Computed values

[DFT-PBE] SnGe [F-43m], (110) surface, 6.6 Å film, hydrogen-capped: ionization energy = 4.67 eV
[DFT-PBE] Ga2NP [P3m1], (11-20) surface, 7.0 Å film: ionization energy = 5.32 eV
[DFT (r2SCAN)] 1T-HfSe2 [P-3m1], sheet, 5 layers: ionization energy = 5.78 eV
[DFT-PBE] rutile TiO2 [P42/mnm], (001) surface, 4.4 Å film: ionization energy = 5.35 eV; vs lab value: ionisation energy 7.36 eV (single crystal, (001) face, photoelectron spectroscopy)
[PBEsol+D3] LiNbO3-type ZnGeO3 [R3c], (11-20) surface, 5.0 Å film: ionization energy = 6.45 eV
[DFT-PBE] AgPS3 [C2/m], (110) surface, 17.0 Å film: ionization energy = 5.72 eV
[DFT (LDA)] monoclinic Rb2Cs2Se3S3 (0 1 0) [Cm], 11.9 Å film: ionization energy = 4.45 eV
[rev-vdW-DF2] rhombohedral WSTe [R3m], isolated sheet, 1 layer (remark: doubtful): ionization energy = 5.80 eV
[PBE+D3(BJ)] bulk Janus 3R-MoSSe, isolated sheet, 1 layer (remark: doubtful): ionization energy = 5.24 eV
[DFT-PBE] trigonal K2PdC2 (11-20) [P-3m1], 7.8 Å film: ionization energy = 2.96 eV
[DFT-PBEsol] fergusonite yttrium orthoniobate (0 1 0) [C2/c], 10.9 Å film: ionization energy = 7.11 eV
[DFT-PBE] monoclinic ordered Hf0.5Zr0.5O2 (0 0 1) [P2_1], 10.6 Å film: ionization energy = 4.24 eV
[HSE06@PBE] β-GaSe [P63/mmc], sheet, 4 layers: ionization energy = 5.62 eV; vs lab value: GaSe (phase not stated): ionisation energy 5.4 eV
[DFT (LDA)] InGaNAs [R3m], (11-20) surface, 7.4 Å film: ionization energy = 5.24 eV
[HSE06@PBE] rhombohedral PbSnSSe (11-20) [R3m], 4.3 Å film: ionization energy = 5.14 eV
[r²SCAN+D3(BJ)] trigonal tellurium (0001) [P3_121], 6.0 Å film: ionization energy = 5.84 eV; vs lab value: Te (P3121): ionisation energy 4.9 eV (photoemission threshold)
[DFT-PBEsol] monoclinic ordered Hf0.5Ti0.5O2 (0 1 0) [P2_1/m], 7.7 Å film: ionization energy = 7.47 eV
[PBE+D3(BJ)] rhombohedral ordered In0.5Ga0.5S [R3m], isolated sheet, 3 layers (remark: doubtful): ionization energy = 6.26 eV
[PW91] CdHgTe2 [P3m1], (11-20) surface, 11.7 Å film: ionization energy = 5.18 eV
[DFT-PBE] LiScS2 [P-6m2], (11-20) surface, 8.7 Å film: ionization energy = 5.10 eV
[HSE06@PBE] alpha-mercury(II) iodide, isolated sheet, 3 layers: ionization energy = 6.59 eV
[PBE0@PBE] Sn2SSe3 [Pm], sheet, 1 layer (remark: doubtful): ionization energy = 6.97 eV
[DFT-PBEsol] SrCaPCl [P4/mmm], (110) surface, 9.1 Å film: ionization energy = 3.39 eV
[HSE06@PBE] ZrSiO4, (110) film, about 9 Å thick, with Se for the outermost O: ionization energy = 5.79 eV
[PBE+D3(BJ)] orthorhombic PbSn3O4 [Pmm2], isolated sheet, 1 layer (remark: doubtful): ionization energy = 5.26 eV
[hybrid DFT (HSE06)] zinc-blende cadmium(II) sulfide (1 1 0) [F-43m], 6.2 Å film: ionization energy = 6.47 eV; vs lab value: CdS (phase not stated): ionisation energy 6.7 eV (single crystal, (110) face, 1x1 surface)
[HSE06+D3(BJ)] Ga4AsSb3 [Cm], (010) surface, 4.3 Å film: ionization energy = 5.33 eV
[hybrid DFT (HSE06)] CuPt-ordered In0.5Ga0.5Sb (11-20) [R3m], 6.8 Å film: ionization energy = 4.97 eV
[DFT-PBEsol] trigonal B2NP (11-20) [P3m1], 8.6 Å film: ionization energy = 4.72 eV
[PBE0@PBE] trigonal MoSeTe [P-3m1], isolated sheet, 1 layer (remark: doubtful): ionization energy = 6.00 eV
[PBE0@PBE] rhombohedral silver bismuth disulfide (11-20) [R-3m], 8.1 Å film: ionization energy = 5.68 eV
[DFT-PBE] CsLuS2 [R-3m], (11-20) surface, 4.0 Å film: ionization energy = 4.96 eV